We ran r²SCAN on BaNb2O3(PO4)2 in R-3m and found that its dE_g/dP is 10.2 meV/GPa, its theoretical band-gap deformation potential dE_g/d ln V is -0.81 eV, its theoretical rate of change of the minimum vertical gap with the natural logarithm of volume is -0.81 eV and its hydrostatic bulk modulus is 79.7 GPa.
We ran r2SCAN+rVV10 on BaSrCdAsP in Cmc21 and found that its dE_g/dP is 59.2 meV/GPa, its theoretical band-gap deformation potential dE_g/d ln V is -2.61 eV, its theoretical rate of change of the minimum vertical gap with the natural logarithm of volume is -2.61 eV and its hydrostatic bulk modulus is 44.2 GPa.
We ran r²SCAN on NaBiO2 in C2/c and found that its dE_g/dP is -89.5 meV/GPa, its theoretical band-gap deformation potential dE_g/d ln V is 3.75 eV, its theoretical rate of change of the minimum vertical gap with the natural logarithm of volume is 3.75 eV and its hydrostatic bulk modulus is 41.9 GPa.
We ran r2SCAN+rVV10 on MnPt3O8 in R-3m and found that its dE_g/dP is -21.8 meV/GPa, its theoretical band-gap deformation potential dE_g/d ln V is 1.20 eV, its theoretical rate of change of the minimum vertical gap with the natural logarithm of volume is -0.16 eV, its relative change in magnetic moment per unit volumetric strain, (dM/M)/(dV/V) is 0.09 and its hydrostatic bulk modulus is 55.1 GPa.
We ran r²SCAN on Sr2HoNbO6 in P21/c (remark: 4f levels left out) and found that its dE_g/dP is 15.2 meV/GPa, its theoretical band-gap deformation potential dE_g/d ln V is -2.29 eV, its theoretical rate of change of the minimum vertical gap with the natural logarithm of volume is -2.85 eV and its hydrostatic bulk modulus is 151 GPa.
We ran r2SCAN+U on FeInF3 in I4/mcm and found that its dE_g/dP is -13.7 meV/GPa, its theoretical band-gap deformation potential dE_g/d ln V is 1.04 eV, its theoretical rate of change of the minimum vertical gap with the natural logarithm of volume is 1.00 eV, its relative change in magnetic moment per unit volumetric strain, (dM/M)/(dV/V) is 0.06 and its hydrostatic bulk modulus is 75.8 GPa.
When SrFeP2O7 in P21/c is calculated with r2SCAN+U, the dE_g/dP is -6.8 meV/GPa, the theoretical band-gap deformation potential dE_g/d ln V is 0.46 eV, the theoretical rate of change of the minimum vertical gap with the natural logarithm of volume is 0.22 eV, the relative change in magnetic moment per unit volumetric strain, (dM/M)/(dV/V) is 0.00 and the hydrostatic bulk modulus is 68.2 GPa.
We ran r²SCAN on SrLa4Al4TiO15 in Cmmm and found that its dE_g/dP is 14.3 meV/GPa, its theoretical band-gap deformation potential dE_g/d ln V is -2.94 eV and its hydrostatic bulk modulus is 205 GPa.
When CsAg2I3 in Pnma is calculated with r2SCAN+rVV10, the dE_g/dP is -47.9 meV/GPa, the theoretical band-gap deformation potential dE_g/d ln V is 0.65 eV, the theoretical rate of change of the minimum vertical gap with the natural logarithm of volume is 0.65 eV and the hydrostatic bulk modulus is 13.5 GPa.
When P (black, Cmce) is measured, the bulk modulus is 30.4 GPa (298 K, isothermal). We ran r2SCAN+rVV10 on fibrous red phosphorus in P-1 and found that its dE_g/dP is -216 meV/GPa, its theoretical band-gap deformation potential dE_g/d ln V is 2.91 eV, its theoretical rate of change of the minimum vertical gap with the natural logarithm of volume is 2.96 eV and its hydrostatic bulk modulus is 13.5 GPa.
We ran r2SCAN+U on Ba3FeRhO6 in R-3c and found that its dE_g/dP is 13.3 meV/GPa, its theoretical band-gap deformation potential dE_g/d ln V is -1.55 eV, its theoretical rate of change of the minimum vertical gap with the natural logarithm of volume is -1.55 eV, its relative change in magnetic moment per unit volumetric strain, (dM/M)/(dV/V) is 0.03 and its hydrostatic bulk modulus is 117 GPa.
We ran r²SCAN on lithium aluminate (LiAlO2) in P41212 and found that its dE_g/dP is 55.7 meV/GPa, its theoretical band-gap deformation potential dE_g/d ln V is -5.61 eV, its theoretical rate of change of the minimum vertical gap with the natural logarithm of volume is -5.61 eV and its hydrostatic bulk modulus is 101 GPa.
We ran r2SCAN+rVV10 on Bi(TeO3)I in P21/c and found that its dE_g/dP is -13.9 meV/GPa, its theoretical band-gap deformation potential dE_g/d ln V is 0.39 eV, its theoretical rate of change of the minimum vertical gap with the natural logarithm of volume is -0.20 eV and its hydrostatic bulk modulus is 27.9 GPa.
When Ba2NbWO6 in Fm-3m is calculated with r2SCAN+U, the dE_g/dP is -30.2 meV/GPa, the theoretical band-gap deformation potential dE_g/d ln V is 5.17 eV, the theoretical rate of change of the minimum vertical gap with the natural logarithm of volume is 3.94 eV, the relative change in magnetic moment per unit volumetric strain, (dM/M)/(dV/V) is 0.50 and the hydrostatic bulk modulus is 171 GPa.
When Ba2NiF6 in I4/mmm is calculated with r2SCAN+U, the dE_g/dP is -7.6 meV/GPa, the theoretical band-gap deformation potential dE_g/d ln V is 0.52 eV, the theoretical rate of change of the minimum vertical gap with the natural logarithm of volume is 0.30 eV, the relative change in magnetic moment per unit volumetric strain, (dM/M)/(dV/V) is 0.02 and the hydrostatic bulk modulus is 68.2 GPa.
We ran r²SCAN on KYbW2O8 in C2/c and found that its dE_g/dP is 19.6 meV/GPa, its theoretical band-gap deformation potential dE_g/d ln V is -1.99 eV, its theoretical rate of change of the minimum vertical gap with the natural logarithm of volume is -2.11 eV and its hydrostatic bulk modulus is 102 GPa.
When Na2Ho2B2TeO10 in P21/c is calculated with r²SCAN (remark: 4f levels left out), the dE_g/dP is 36.9 meV/GPa, the theoretical band-gap deformation potential dE_g/d ln V is -4.06 eV, the theoretical rate of change of the minimum vertical gap with the natural logarithm of volume is -3.40 eV and the hydrostatic bulk modulus is 110 GPa.
When low-barium disilicate is calculated with r²SCAN, the dE_g/dP is 114 meV/GPa, the theoretical band-gap deformation potential dE_g/d ln V is -4.24 eV, the theoretical rate of change of the minimum vertical gap with the natural logarithm of volume is -4.12 eV and the hydrostatic bulk modulus is 37.3 GPa.
We ran r²SCAN on Sr3(BO3)As in P63/mmc and found that its dE_g/dP is 42.8 meV/GPa, its theoretical band-gap deformation potential dE_g/d ln V is -2.46 eV and its hydrostatic bulk modulus is 57.4 GPa.
When HoSeF in Pnma is calculated with r²SCAN (remark: 4f levels left out), the dE_g/dP is 7.7 meV/GPa, the theoretical band-gap deformation potential dE_g/d ln V is -0.64 eV, the theoretical rate of change of the minimum vertical gap with the natural logarithm of volume is -0.75 eV and the hydrostatic bulk modulus is 82.8 GPa.
We ran r²SCAN on Rb2NaGdF6 in Fm-3m and found that its dE_g/dP is 2.0 meV/GPa, its theoretical band-gap deformation potential dE_g/d ln V is -0.08 eV, its theoretical rate of change of the minimum vertical gap with the natural logarithm of volume is -2.34 eV, its relative change in magnetic moment per unit volumetric strain, (dM/M)/(dV/V) is 0.01 and its hydrostatic bulk modulus is 39.9 GPa.
In the lab, Yb2Ti2O7 (Fd-3m) shows a bulk modulus of 219 GPa (high-pressure X-ray diffraction). We ran r²SCAN on Yb2Ti2O7 in Fd-3m and found that its dE_g/dP is 9.4 meV/GPa, its theoretical band-gap deformation potential dE_g/d ln V is -1.91 eV, its theoretical rate of change of the minimum vertical gap with the natural logarithm of volume is -1.91 eV, its relative change in magnetic moment per unit volumetric strain, (dM/M)/(dV/V) is 0.07 and its hydrostatic bulk modulus is 204 GPa.
We ran r2SCAN+U on Ca2CrAsO6 in P21/m and found that its dE_g/dP is 12.1 meV/GPa, its theoretical band-gap deformation potential dE_g/d ln V is -2.21 eV, its theoretical rate of change of the minimum vertical gap with the natural logarithm of volume is -2.38 eV, its relative change in magnetic moment per unit volumetric strain, (dM/M)/(dV/V) is 0.18 and its hydrostatic bulk modulus is 183 GPa.
We ran r2SCAN+rVV10 on Rb2K2ZnSb2 in R-3m and found that its dE_g/dP is 183 meV/GPa, its theoretical band-gap deformation potential dE_g/d ln V is -2.47 eV, its theoretical rate of change of the minimum vertical gap with the natural logarithm of volume is -2.58 eV and its hydrostatic bulk modulus is 13.5 GPa.
We ran r²SCAN on Zn2(HPO3)2·5H2O in P-1 and found that its dE_g/dP is 61.3 meV/GPa, its theoretical band-gap deformation potential dE_g/d ln V is -1.52 eV, its theoretical rate of change of the minimum vertical gap with the natural logarithm of volume is -1.55 eV and its hydrostatic bulk modulus is 24.8 GPa.
When Ga2SbOCl7 in P21/m is calculated with r2SCAN+rVV10, the dE_g/dP is -190 meV/GPa, the theoretical band-gap deformation potential dE_g/d ln V is 1.93 eV, the theoretical rate of change of the minimum vertical gap with the natural logarithm of volume is 1.69 eV and the hydrostatic bulk modulus is 10.2 GPa.
We ran r²SCAN on BeSiAsP in Cc and found that its dE_g/dP is -23.4 meV/GPa, its theoretical band-gap deformation potential dE_g/d ln V is 2.15 eV, its theoretical rate of change of the minimum vertical gap with the natural logarithm of volume is 2.15 eV and its hydrostatic bulk modulus is 91.7 GPa.
In experiments on MoTe2 (P63/mmc), the bulk modulus is 39.41 GPa (powder, synchrotron X-ray diffraction in a diamond anvil cell). When 3R-MoTe2 in R3m is calculated with r2SCAN+rVV10, the dE_g/dP is -104 meV/GPa, the theoretical band-gap deformation potential dE_g/d ln V is 3.30 eV, the theoretical rate of change of the minimum vertical gap with the natural logarithm of volume is -0.80 eV and the hydrostatic bulk modulus is 31.8 GPa.
We ran r2SCAN+rVV10 on CrO3 in C2/c and found that its dE_g/dP is -119 meV/GPa, its theoretical band-gap deformation potential dE_g/d ln V is 1.78 eV, its theoretical rate of change of the minimum vertical gap with the natural logarithm of volume is 1.28 eV and its hydrostatic bulk modulus is 15.0 GPa.
In experiments on ScF3 (Pm-3m), the bulk modulus is 60 GPa (powder, high-pressure diffraction in silicone oil). When ReO3-type scandium fluoride is calculated with r²SCAN, the dE_g/dP is 57.1 meV/GPa, the theoretical band-gap deformation potential dE_g/d ln V is -5.63 eV, the theoretical rate of change of the minimum vertical gap with the natural logarithm of volume is -5.83 eV and the hydrostatic bulk modulus is 98.5 GPa.
When NH4Ga(NH3)F4 in C2/m is calculated with r2SCAN+rVV10, the dE_g/dP is 45.1 meV/GPa, the theoretical band-gap deformation potential dE_g/d ln V is -1.36 eV, the theoretical rate of change of the minimum vertical gap with the natural logarithm of volume is -1.74 eV and the hydrostatic bulk modulus is 30.3 GPa.
We ran r2SCAN+U on Sr3CaMn3TiO12 in Pma2 and found that its dE_g/dP is 24.8 meV/GPa, its theoretical band-gap deformation potential dE_g/d ln V is -4.64 eV, its relative change in magnetic moment per unit volumetric strain, (dM/M)/(dV/V) is 0.48 and its hydrostatic bulk modulus is 187 GPa.